We ran PET-OMAD-S (machine-learned potential) on Ti3Nb2N5 in I4/mmm, #139 and found that its volume is 9.8 Å³ per atom.
When Ti8CN3 in C222 is calculated with GFN1-xTB (tight binding), the volume is 12.4 Å³ per atom.
We ran PBE+SOC on SnSi3 in P3m1, #156 and found that its volume is 24.0 Å³ per atom.
When Li4SO3 in P3m1 is calculated with PBE, the volume is 10.3 Å³ per atom.
We ran r2SCAN on GeSi2O6 in C222 and found that its volume is 14.5 Å³ per atom.
When CdTe (F-43m) is measured, the volume is 34.01 Å³/atom (diffraction). We ran CHGNet 0.3.0+D3(BJ) (machine-learned potential) on zinc-blende CdTe and found that its volume is 34.7 Å³ per atom.
In the lab, C (Fd-3m) shows a volume of 5.67 Å³/atom (313 K, diffraction). We ran optB86b-vdW on C in R-3m, #166 and found that its volume is 8.9 Å³ per atom.
When Sn2GeSi in P3m1, #156 is calculated with PBEsol, the volume is 27.5 Å³ per atom.
In experiments on InAs (F-43m), the volume is 27.79 Å³/atom (diffraction). We ran PBE on zinc-blende InAs in F-43m, #216 and found that its volume is 29.8 Å³ per atom.
We ran r2SCAN on Ga6As5N in P31m, #157 and found that its volume is 20.4 Å³ per atom.
We ran PBE on VCoCu in I4mm, #107 and found that its volume is 12.0 Å³ per atom.
When SiGe2P4 in P2_1/m, #11 is calculated with PBE, the volume is 23.5 Å³ per atom.
When SrZn2PSb in P3m1, #156 is calculated with PET-OMAD-S (machine-learned potential), the volume is 23.0 Å³ per atom.
We ran PET-OMat-S+D3(BJ) (machine-learned potential) on In4As3P in P-43m and found that its volume is 27.8 Å³ per atom.
We ran PBEsol on Al4PSb2As in Pmm2, #25 and found that its volume is 25.3 Å³ per atom.
We ran PBE on SrLi4CTe in R3m and found that its volume is 18.2 Å³ per atom.